DFT (r2SCAN) predicts that CuRhSnSe4 (Imma) has a lattice constant a of 7.559 Å, a lattice constant b of 7.580 Å, a lattice constant c of 10.64 Å, a density of 6.551 g/cm³ and a mean distance to the nearest neighbour of 2.479 Å.
hybrid DFT (HSE06) predicts that Sc4PtAu2Ga (R-3m) has a theoretical band gap of 0.0 eV.
rVV10 predicts that C18H8N4Te2 (C2/m) (biaxial ε_∥ = -1%, (001) plane) has a density of states within about 0.4 eV of the Fermi level of 0.160 states/eV per atom, an energy relative to the unstrained cell of 0.341 meV/atom and a mean in-plane stress, positive in tension of -0.501 GPa.
DFT (r2SCAN) predicts that zinc blende SiGe ([001] axis strained uniaxially by -1.2%) has a volume of 21 Å³ per atom.
DFT (PBEsol) predicts that Rh3Li2 (R-3m) (in the Rh3Ni2 lattice) has a density of states within about 0.2 eV of the Fermi level of 0.765 states/eV per atom.
TASK gives LiScSn2O6 (R3) an electron effective mass of 0.48 electron masses.
DFT (r2SCAN) predicts that TaCoPtAl5 (Pmm2) has a density of states within about 0.2 eV of the Fermi level of 0.388 states/eV per atom, a shear modulus (Hill average) of 85.98 GPa, a Young's modulus (Hill average) of 218.3 GPa, a Poisson's ratio (Hill average) of 0.270, a longitudinal speed of sound in a polycrystal of 5.763 km/s and a transverse speed of sound in a polycrystal of 3.236 km/s.
DFT (r2SCAN) gives SrLaZn2Si2 (Pmma) a formation energy of -0.6 eV per atom.
r²SCAN+D3(BJ) gives Y2SSe2 (R3m) a bulk modulus of 33 GPa.
DFT (PBEsol) gives Cs2LiRhF6 (Fm-3m) an elastic constant C44 of 30.40 GPa and a Poisson's ratio (Hill average) of 0.396.
DFT (PBEsol) gives In3Al3As4P2 (Cm) a hole mass (harmonic mean over directions) of 0.188 m_e.
hybrid DFT (HSE06) gives KTlO (C2/m) (-0.8% uniaxial strain along [100]) a volume of 24 Å³ per atom. Experiment gives unstrained KTlO (C2/m) a volume of 23.41 Å³/atom (diffraction).
SOGGA gives Al2SbAs (R-3m) a shear modulus (Hill average) of 27.05 GPa, a Young's modulus (Hill average) of 70.21 GPa, an elastic constant C11 of 96.36 GPa, an elastic constant C12 of 38.56 GPa, an elastic constant C13 of 34.23 GPa and an elastic constant C33 of 114.8 GPa.
LAK predicts that NbVRu4Zn2 (P4/mmm) ([110] axis strained uniaxially by +1%) has a theoretical band gap of 0.0 eV.
vdW-DF predicts that LaRuC2 (P41) (remark: doubtful: it includes the strain energy of another functional's geometry) has an energy relative to the Cmcm structure of 8.67 meV/atom.
DFT (r2SCAN) predicts that Cr2P2O7 (C2/m) has a volume of 12 Å³ per atom. Experimentally, Cr2P2O7 (C2/c) has a volume of 11.83 Å³/atom (140 K, diffraction).